Computed values

DFT-r2SCAN run on Cs3AuC4N4 [R3c] finished: a-axis length = 10.43 Å, lattice parameter c = 19.40 Å, ρ_calc = 3.817 g/cm^3, average nearest-neighbor distance = 1.754 Å, average distance from Cs to its 10 nearest neighbors = 3.429 Å
r2SCAN+D3(BJ) run on ZrSe2 [R-3m] finished: a-axis length = 3.789 Å, lattice parameter c = 18.98 Å, ρ_calc = 5.258 g/cm^3, average nearest-neighbor distance = 2.690 Å, average distance from Zr to its 6 nearest neighbors = 2.690 Å [experiment: ZrSe2 (hexagonal, P-3m1): density = 5.48 g/cm³]
DFT-r2SCAN run on stannite Cu2CdSnS4 finished: a-axis length = 5.582 Å, lattice parameter c = 10.88 Å, ρ_calc = 4.764 g/cm^3, average nearest-neighbor distance = 2.356 Å, average distance from Cu to its 4 nearest neighbors = 2.311 Å [experiment: a = 5.586 Å (298 K), density = 4.77 g/cm³ (tetragonal, calculated from X-ray cell)]
DFT-r2SCAN run on CuAlSTe [Cc], +1% (001) biaxial strain finished: a-axis length = 8.081 Å, lattice constant b = 8.081 Å, lattice parameter c = 6.799 Å, ρ_calc = 4.586 g/cm^3, average nearest-neighbor distance = 2.377 Å, minimum first-shell distance around Te = 2.597 Å
DFT-r2SCAN run on ScCo2In [Cmmm] finished: a-axis length = 6.003 Å, lattice constant b = 6.005 Å, lattice parameter c = 3.240 Å, ρ_calc = 7.896 g/cm^3, average nearest-neighbor distance = 2.670 Å, average distance from In to its 14 nearest neighbors = 2.846 Å
DFT-r2SCAN run on Sr2Ag2AsPO8 [Amm2], -2% uniaxial strain parallel to [010] finished: a-axis length = 7.261 Å, lattice constant b = 5.863 Å, lattice parameter c = 9.544 Å, ρ_calc = 5.107 g/cm^3, average nearest-neighbor distance = 1.849 Å, minimum first-shell distance around Ag = 2.331 Å
DFT-HSE06 run on Be3ZnSe4 [P-43m], at a pressure of 5 GPa finished: a-axis length = 5.187 Å, ρ_calc = 4.857 g/cm^3, average nearest-neighbor distance = 2.229 Å, minimum first-shell distance around Se = 2.209 Å, largest Se–ligand distance in the first coordination shell = 2.365 Å, volume strain εV = -5.707 %
DFT-r2SCAN run on Pd6Ag2B [Fm-3m] finished: a-axis length = 8.094 Å, ρ_calc = 10.84 g/cm^3, average nearest-neighbor distance = 2.242 Å
DFT-r2SCAN run on ordered Mg0.5Cd0.5O [I-42d], at a pressure of 12 GPa finished: a-axis length = 5.278 Å, lattice parameter c = 6.727 Å, ρ_calc = 5.980 g/cm^3, average nearest-neighbor distance = 1.989 Å, average distance from the Mg site to its 4 nearest neighbors = 1.926 Å
DFT-r2SCAN run on Ca3PbSe4 [Pmmm] finished: a-axis length = 4.239 Å, lattice constant b = 6.011 Å, lattice parameter c = 8.517 Å, ρ_calc = 4.923 g/cm^3, average nearest-neighbor distance = 2.977 Å
DFT-r2SCAN run on TaPt5 [P2/m] finished: a-axis length = 3.937 Å, lattice constant b = 4.014 Å, lattice parameter c = 6.223 Å, ρ_calc = 20.58 g/cm^3, average nearest-neighbor distance = 2.735 Å, average distance from Ta to its 12 nearest neighbors = 2.772 Å
DFT-r2SCAN run on In3Al2P2Sb3 [R3m], -3% (0001) biaxial strain finished: a-axis length = 4.214 Å, lattice parameter c = 54.05 Å, ρ_calc = 4.947 g/cm^3, average nearest-neighbor distance = 2.563 Å, minimum first-shell distance around In = 2.557 Å, largest In–ligand distance in the first coordination shell = 2.828 Å
DFT-r2SCAN run on SrPb3S4 [R-3m], +1% uniaxial strain parallel to [1-100] finished: a-axis length = 4.271 Å, lattice parameter c = 41.41 Å, ρ_calc = 6.418 g/cm^3, average nearest-neighbor distance = 2.996 Å, minimum first-shell distance around S = 2.993 Å, largest S–ligand distance in the first coordination shell = 3.028 Å
DFT-r2SCAN run on CeCoSi3 [Fmm2] (remark: doubtful: a label or description may not fit the structure that was computed) finished: a-axis length = 5.791 Å, lattice constant b = 5.796 Å
DFT-r2SCAN run on Al3B2P3As2 [R3m] finished: a-axis length = 3.671 Å, lattice parameter c = 45.81 Å, ρ_calc = 3.218 g/cm^3, average nearest-neighbor distance = 2.183 Å
DFT-r2SCAN run on LiZn2ScSe4 [I-42m] finished: a-axis length = 5.749 Å, lattice parameter c = 11.77 Å, ρ_calc = 4.255 g/cm^3, average nearest-neighbor distance = 2.490 Å, minimum first-shell distance around Li = 2.530 Å, largest Li–ligand distance in the first coordination shell = 2.530 Å
DFT-r2SCAN run on NbVO5 [Pmn21], +0.8% (001) biaxial strain finished: a-axis length = 3.729 Å, lattice constant b = 4.061 Å, lattice parameter c = 12.24 Å, ρ_calc = 4.011 g/cm^3, average nearest-neighbor distance = 1.761 Å, minimum first-shell distance around V = 1.581 Å
DFT-r2SCAN run on NaBe4As3 [R-3m] finished: a-axis length = 3.778 Å, lattice parameter c = 31.08 Å, ρ_calc = 3.680 g/cm^3, average nearest-neighbor distance = 2.320 Å
DFT-r2SCAN run on vacancy-ordered double perovskite Cs2TeCl6 [Fm-3m] finished: a-axis length = 10.54 Å, ρ_calc = 3.433 g/cm^3, average nearest-neighbor distance = 2.816 Å [experiment: a = 10.47 Å (K2PtCl6 type (J1_1)), density = 3.51 g/cm³ (cubic)]
DFT-r2SCAN run on Mg5ZnO6 [P4/mmm], at a pressure of 6 GPa finished: a-axis length = 2.946 Å, lattice parameter c = 12.49 Å, ρ_calc = 4.333 g/cm^3, average nearest-neighbor distance = 2.072 Å, minimum first-shell distance around Zn = 2.083 Å, largest Zn–ligand distance in the first coordination shell = 2.118 Å
DFT-r2SCAN run on BiO2 [C2/c], +1% uniaxial strain parallel to [001] finished: a-axis length = 12.41 Å, lattice constant b = 5.142 Å, lattice parameter c = 5.662 Å, ρ_calc = 9.270 g/cm^3, average nearest-neighbor distance = 2.109 Å, minimum first-shell distance around O = 2.090 Å [experiment: BiO2 (C2/c): a = 12.367, b = 5.118, c = 5.567 Å (powder diffraction, on the paper's own axes)]
DFT-HSE06 run on SrS2 [C2/c] finished: a-axis length = 9.052 Å, lattice constant b = 4.561 Å, lattice parameter c = 8.492 Å, ρ_calc = 3.270 g/cm^3, average nearest-neighbor distance = 2.411 Å, β (conventional cell) = 118.5 °
DFT-r2SCAN run on SrBi2ZrO6 [R3], at a pressure of 6 GPa finished: a-axis length = 5.967 Å, lattice parameter c = 14.36 Å, ρ_calc = 7.795 g/cm^3, average nearest-neighbor distance = 2.168 Å, minimum first-shell distance around O = 2.046 Å, largest O–ligand distance in the first coordination shell = 2.377 Å
DFT-PBEsol run on RuSi [Immm] finished: a-axis length = 2.914 Å, lattice constant b = 4.986 Å, lattice parameter c = 7.244 Å, ρ_calc = 8.151 g/cm^3, average nearest-neighbor distance = 2.425 Å [experiment: RuSi (cubic): density = 8.246 g/cm³]
DFT-r2SCAN run on ordered In0.4Al0.6N [R3m], at a pressure of 10 GPa finished: a-axis length = 3.196 Å, lattice parameter c = 39.93 Å, ρ_calc = 5.368 g/cm^3, average nearest-neighbor distance = 1.899 Å, minimum first-shell distance around Al = 1.825 Å, largest Al–ligand distance in the first coordination shell = 1.935 Å
DFT-HSE06 run on KMg4SbBi2 [P4/mmm], +1.6% uniaxial strain parallel to [001] finished: a-axis length = 4.734 Å, lattice parameter c = 11.40 Å, ρ_calc = 4.395 g/cm^3, average nearest-neighbor distance = 3.044 Å, minimum first-shell distance around K = 4.005 Å, largest K–ligand distance in the first coordination shell = 4.734 Å
DFT-r2SCAN run on MgHg3SeTe3 [R3m], -1.6% (0001) biaxial strain finished: a-axis length = 4.499 Å, lattice parameter c = 45.09 Å, ρ_calc = 6.856 g/cm^3, average nearest-neighbor distance = 2.749 Å, minimum first-shell distance around Hg = 2.663 Å, largest Hg–ligand distance in the first coordination shell = 2.843 Å
DFT-r2SCAN run on VB [Pnma] finished: a-axis length = 5.648 Å, lattice constant b = 2.966 Å, lattice parameter c = 4.296 Å, ρ_calc = 5.700 g/cm^3, average nearest-neighbor distance = 2.006 Å [experiment: VB (Cmcm): density = 5.6 g/cm³]
DFT-PBEsol run on SrMg2As2 [P-3m1], +3% uniaxial strain parallel to [0001] finished: a-axis length = 4.375 Å, lattice parameter c = 7.563 Å, ρ_calc = 3.789 g/cm^3, average nearest-neighbor distance = 2.771 Å, minimum first-shell distance around As = 2.662 Å, largest As–ligand distance in the first coordination shell = 2.766 Å
DFT-r2SCAN run on ordered Sn0.5Ge0.25Si0.25 [Fmm2] finished: a-axis length = 4.242 Å, lattice constant b = 11.03 Å, lattice parameter c = 10.06 Å, ρ_calc = 4.772 g/cm^3, average nearest-neighbor distance = 2.548 Å, minimum first-shell distance around Si = 2.474 Å
DFT-HSE06 run on Ga4AlAs3N2 [C2], at a pressure of 12 GPa finished: a-axis length = 11.00 Å, lattice constant b = 5.024 Å, lattice parameter c = 7.875 Å, ρ_calc = 5.918 g/cm^3, average nearest-neighbor distance = 2.049 Å, minimum first-shell distance around Ga = 1.936 Å
DFT-r2SCAN run on CsHPo [Amm2] finished: a-axis length = 6.510 Å, lattice constant b = 6.339 Å, lattice parameter c = 10.95 Å, ρ_calc = 5.042 g/cm^3, average nearest-neighbor distance = 2.432 Å, average distance from Cs to its 4 nearest neighbors = 3.361 Å